1. Ir2In2B (space group No. 71): r²SCAN shear modulus 68.9 GPa, Young's modulus 181 GPa, Poisson ratio 0.32, density 13 g/cm³, hydrostatic bulk modulus 164 GPa, universal anisotropy index 0.56
2. RbAcTa2O7 (space group P4/mmm): r²SCAN shear modulus 30.2 GPa, Young's modulus 81.4 GPa, Poisson ratio 0.35, density 7.58 g/cm³, hydrostatic bulk modulus 82.0 GPa, universal anisotropy index 16
3. Zn2SiO5 (space group No. 44): r²SCAN shear modulus 31.8 GPa, Young's modulus 86.3 GPa, Poisson ratio 0.36, density 3.66 g/cm³, hydrostatic bulk modulus 97.2 GPa, universal anisotropy index 0.66
4. Ni6CuAl5 (space group No. 71): r²SCAN shear modulus 66.2 GPa, Young's modulus 177 GPa, Poisson ratio 0.34, density 6.58 g/cm³, hydrostatic bulk modulus 179 GPa, universal anisotropy index 5.7
5. LaNi2Al9 (space group No. 141): r²SCAN shear modulus 50.9 GPa, Young's modulus 131 GPa, Poisson ratio 0.29, density 4.28 g/cm³, hydrostatic bulk modulus 102 GPa, universal anisotropy index 0.46
6. Sr2MnIrO6 (space group No. 87): r2SCAN+U shear modulus 65.9 GPa, Young's modulus 172 GPa, Poisson ratio 0.31, density 7.08 g/cm³, hydrostatic bulk modulus 150 GPa, universal anisotropy index 0.20
7. Ag2AsSe3 (space group No. 44): r2SCAN+rVV10 shear modulus 7.0 GPa, Young's modulus 20.0 GPa, Poisson ratio 0.42, density 5.80 g/cm³, hydrostatic bulk modulus 34.6 GPa, universal anisotropy index 12
8. MgP3O9 (space group No. 9): r²SCAN shear modulus 33.0 GPa, Young's modulus 77.0 GPa, Poisson ratio 0.17, density 2.63 g/cm³, hydrostatic bulk modulus 36.1 GPa, universal anisotropy index 0.73
9. ScMnGe2 (space group No. 55): r²SCAN shear modulus 69.2 GPa, Young's modulus 163 GPa, Poisson ratio 0.18, density 6.10 g/cm³, hydrostatic bulk modulus 81.2 GPa, universal anisotropy index 0.19
10. Sc2SnO (space group No. 62): r²SCAN shear modulus 38.0 GPa, Young's modulus 98.4 GPa, Poisson ratio 0.29, density 4.79 g/cm³, hydrostatic bulk modulus 79.5 GPa, universal anisotropy index 0.22
11. LaNiO3 (space group Pm-3m): r2SCAN+U shear modulus 112 GPa, Young's modulus 282 GPa, Poisson ratio 0.26, density 7.26 g/cm³, hydrostatic bulk modulus 192 GPa, universal anisotropy index 0.10 [experiment: LaNiO3 (R-3c): bulk modulus = 188 GPa (powder, room-temperature measurement); LaNiO3 (perovskite, R-3c): density = 7.212 g/cm³ (from unit-cell volume)]
12. BaLaGa (space group No. 129): r²SCAN shear modulus 13.3 GPa, Young's modulus 34.0 GPa, Poisson ratio 0.27, density 5.21 g/cm³, hydrostatic bulk modulus 24.2 GPa, universal anisotropy index 0.53